First-principles data

crystal	space group	system	measured	functional	atomic volume [Å^3/atom]
HgMnSSe	Cm	-	-	PBEsol	24.8
tetragonal Al$_{3}$Ru$_{4}$Ta	P4/mmm	-	-	HISS	13.6
orthorhombic Zn$_{2}$CaO$_{3}$	Immm	at 10 GPa	-	r²SCAN	10.8
monoclinic Ba$_{6}$SSe$_{3}$Te$_{2}$	C2/m	-	-	PBEsol	37.0
tetragonal dizirconium silicide	I4/mcm	-2.4% uniaxial strain along [110]	unstrained Zr2Si (I4/mcm): volume = 19.29 Å³/atom (diffraction)	r²SCAN	19.2
tetragonal InAcOS$_{2}$	P4/nmm	-	-	r²SCAN	22.4
trigonal SrBa$_{3}$Ge$_{2}$O$_{6}$	P-3m1	+2% biaxial strain in the (10-10) plane	-	r²SCAN	19.1
RbHg$_2$ScTe$_4$	I222, orthorhombic	-	-	HSE06	40.9
tetragonal UYO$_{4}$	P4/mmm	-	-	PBEsol	12.3
KYbO2	R-3m	-	-	MACE-MPA-0 (machine-learned potential)	16.4
CsLaTi2O6	P4/mmm	-	-	r²SCAN	12.6
orthorhombic MoNb$_{2}$O$_{8}$	Cmm2	-2.4% uniaxial strain along [010]	-	HSE06	13.7